First-principles data

Compound  Space group  Functional  Remark  Volume [Å3/atom]  lab value
SbSBr  Pnma, #62  RPBE  it relaxed far from the starting structure  41.6  volume 26.18 Å³/atom (diffraction)
W5B21  P63/m, #176  r2SCAN+D4  -  8.4  -
C49 ZrSi2  -  revTPSS  -  16.4  volume 16.79 Å³/atom (diffraction)
Ba2Cu3O4Cl2  I4/mmm  vdW-DF3-opt2  -  19.1  volume 19.10 Å³/atom (diffraction)
La2Zr2O7  Fd-3m  r2SCAN, at 300 K with vibrations  -  14.5  volume 14.26 Å³/atom (diffraction)
monoclinic SrCrO4  -  BLYP  -  15.5  volume 14.26 Å³/atom (diffraction)
Cr3Si-type Nb3Al  -  r2SCAN-L  -  17.4  -
orthorhombic IrSi  -  r2SCAN+D3  -  13.9  volume 13.99 Å³/atom (diffraction)
B2 TiOs  Pm-3m, #221  rev-vdW-DF2  -  14.6  volume 14.47 Å³/atom (diffraction)
Hg7InS6Cl5  P-1  GGA-PBE  -  28.2  volume 25.02 Å³/atom (293 K, diffraction)
Ba5(BO3)3F  Pnma, #62  GGA-PBE  -  16.7  volume 16.12 Å³/atom (293 K, diffraction)
tetragonal Nb5Ge3  -  GGA-PBEsol  -  16.3  -